Simulation summary

HfIr5Al4 (P4/mmm) was studied in r²SCAN, where its calculated VBM–CBM gap equals 0.00 eV.
Within HSE, B<sub>2</sub>PAs (I-42d, tetragonal) ((100) in-plane biaxial strain of +1.6%) is found to have a calculated VBM–CBM gap of 1.61 eV.
Within DFT-LDA, CaAgIn5 (P4/mmm) is found to have a calculated VBM–CBM gap of 0.00 eV.
Within PBEsol+DMFT, InHgMoF<sub>6</sub> (P312, trigonal) (constrained to the MoZnInF<sub>6</sub> lattice) is found to have a calculated VBM–CBM gap of 1.42 eV.
CuCNO (P6<sub>3</sub>mc, hexagonal) was studied in M08-HX, where its calculated VBM–CBM gap equals 6.49 eV.
GaAl2BN4 (Pm) was studied in HSE, where its calculated VBM–CBM gap equals 3.95 eV.
Within N12, TaAl<sub>2</sub>AsO<sub>8</sub> (Cmmm, orthorhombic) is found to have a calculated VBM–CBM gap of 1.18 eV.
Within HSE03, Ir2CuAl (P4mm) (on the lattice of Ag2CuAl) is found to have a calculated VBM–CBM gap of 0.00 eV.
2H-elemental silver was studied in SCC-DFTB (tight binding), where its calculated VBM–CBM gap equals 0.00 eV. Experimentally, Ag (Fm-3m) has a band gap of 0 eV (a metal, no gap).
gallium tantalate (Pnc2, orthorhombic) was studied in GGA-PBEsol, where its calculated VBM–CBM gap equals 3.42 eV. Experiment gives GaTaO4 (P2/c) a band gap of 4.61 eV (powder, diffuse reflectance).
SnTiO (P3m1, trigonal) (constrained to the HfSnO lattice) was studied in HSE, where its calculated VBM–CBM gap equals 0.00 eV.
Within HSE, Bi2VSbO8 (I-4) is found to have a calculated VBM–CBM gap of 3.57 eV.
SrAl2O4 (Pnma) was studied in HSE, where its calculated VBM–CBM gap equals 6.27 eV. As measured, SrAl2O4 (P21) has an optical gap of 6.5 eV (onset of fundamental absorption in VUV spectra).
Within r²SCAN, Cd<sub>3</sub>Mg<sub>2</sub>S<sub>4</sub>Se (R3m, rhombohedral) (+1.5% (10-10) biaxial strain, out-of-plane dimension fixed) is found to have a calculated VBM–CBM gap of 1.53 eV.
Si2GeSn (P3m1) was studied in HSE, where its calculated VBM–CBM gap equals 0.37 eV.
Within HSE, SnNi<sub>3</sub> (P6<sub>3</sub>/mmc, hexagonal) ((10-10) in-plane biaxial strain of +1.6%) is found to have a calculated VBM–CBM gap of 0.00 eV. Measurements on unstrained SnNi3 (P63/mmc) find a band gap of 0 eV (a metal, no gap).
Within GW (G0W0 from r2SCAN), Ba<sub>2</sub>Te<sub>2</sub>SeS (P1, triclinic) ((001) in-plane biaxial strain of -2.4%) is found to have a calculated VBM–CBM gap of 1.66 eV.
Within HSE12s+SOC, ZnAl (Cm, monoclinic) (constrained to the AlCu lattice) is found to have a calculated VBM–CBM gap of 0.00 eV.
Mg<sub>4</sub>N<sub>2</sub>Se (Cmcm, orthorhombic) was studied in DFT-LDA, where its calculated VBM–CBM gap equals 0.90 eV.
tetragonal yttrium niobate was studied in HSE, where its calculated VBM–CBM gap equals 5.46 eV. Experimentally, YNbO4 (monoclinic fergusonite, C2/c) has a band gap of 4.55 eV (powder, UV-vis diffuse reflectance).
platinum monosulfide (P4<sub>2</sub>/mmc, tetragonal) ((110) in-plane biaxial strain of -2.4%) was studied in M08-HX, where its calculated VBM–CBM gap equals 4.30 eV. When unstrained PtS (P42/mmc) is measured, the band gap is 0.64 eV (thermal gap).
Within r2SCAN+D4, Cd<sub>2</sub>AgCuBa<sub>2</sub>S<sub>5</sub> (Cm, monoclinic) is found to have a calculated VBM–CBM gap of 1.39 eV.
Within HSE, Be<sub>2</sub>SSe (I-42d, tetragonal) (external pressure of 10 GPa) is found to have a calculated VBM–CBM gap of 3.49 eV.
Within HSE, Ru4NiPdAl4 (Amm2) (-1% uniaxial strain along [001]) is found to have a calculated VBM–CBM gap of 0.00 eV.